Simulation summary

Calculations on Ba2SrHf3O9 (Cmmm) with PBEsol yield a density of 8.156 g/cm³, a mean distance to the nearest neighbour of 2.232 Å, a lattice constant a of 5.851 Å, a lattice constant b of 17.53 Å, a lattice constant c of 4.135 Å and a mean distance from the Hf site to its 6 nearest neighbours of 2.068 Å. In the lab, BN (F-43m) shows a volume of 5.91 Å³/atom (diffraction). Calculations on BN (Fmm2) with vdW-DF-cx yield a volume of 8.7 Å³/atom. With r²SCAN, we obtain for Co2ZrO5 (Cmcm) a net magnetic moment of 0.00 μB/atom. With r2SCAN+rVV10, we obtain for AsSbSeTe2 (R3m) (remark: doubtful: it includes the strain energy of another functional's geometry) a formation energy of -0.11 eV/atom. Experimentally, Ni (Fm-3m) has an ordered moment of 0.62 μB (for Ni, neutron scattering). With PBE, we obtain for nickel (Ni) a density of states within about 0.2 eV of the Fermi level of 1.687 states/eV per atom, a mean Fermi velocity of 2.863 10⁵ m/s, a spin polarisation near the Fermi level of -79.72 % and a largest spin moment on one atom of 0.679 μB. With LAK, we obtain for Ba2TiSnO6 (Pmm2) (remark: doubtful) a hole mass (harmonic mean over directions) of 1.138 m_e. With PBE, we obtain for Ba2ZrTiO6 (Fm-3m) a static dielectric constant of 264.3. Calculations on TaTi2VSi4 (Pmm2) (pressure: 16 GPa) with PBEsol yield a lattice constant a of 3.392 Å, a lattice constant b of 7.413 Å, a lattice constant c of 4.150 Å, a density of 7.001 g/cm³, a mean distance to the nearest neighbour of 2.503 Å and a shortest distance from Si to its first shell of neighbours of 2.489 Å. Calculations on TiVO3 (R3c) (biaxial ε∥ = -2.4%, (11-20) plane) with PBE (remark: doubtful) yield an energy relative to the unstrained cell of 4.900 meV/atom. With HSE06@PBE, we obtain for GeSi5 (P3m1) a calculated band gap of 1.13 eV. Calculations on TaWC (P3m1) (on the lattice of HfWC) with rev-vdW-DF2 yield a density of states within about 0.2 eV of the Fermi level of 0.363 states/eV per atom and a mean Fermi velocity of 6.532 10⁵ m/s. Calculations on layered perovskite Sr2MoO4 (I4/mmm) (at 2 GPa) with PBEsol yield a change in volume of -1.298 %. With LDA, we obtain for Ru2CoPtSi8 (P2/m) a volume of 14.3 Å³/atom. With GLLB-SC, we obtain for wurtzite MgSe (P63mc) (+5.4% shear strain between [0001] and [11-20]) a mean electron effective mass of 0.24 m_e. Calculations on Mg2CdWO6 (Imm2) with PBEsol yield a volume of 14.9 Å³/atom. In experiments on MoN (P63mc) at ambient pressure, the volume is 10.01 Å³/atom (diffraction). Calculations on delta-MoN (P63mc) (at 10 GPa, started as P63mc) with PET-MAD-S 1.6 (machine-learned potential) yield a volume of 9.7 Å³/atom.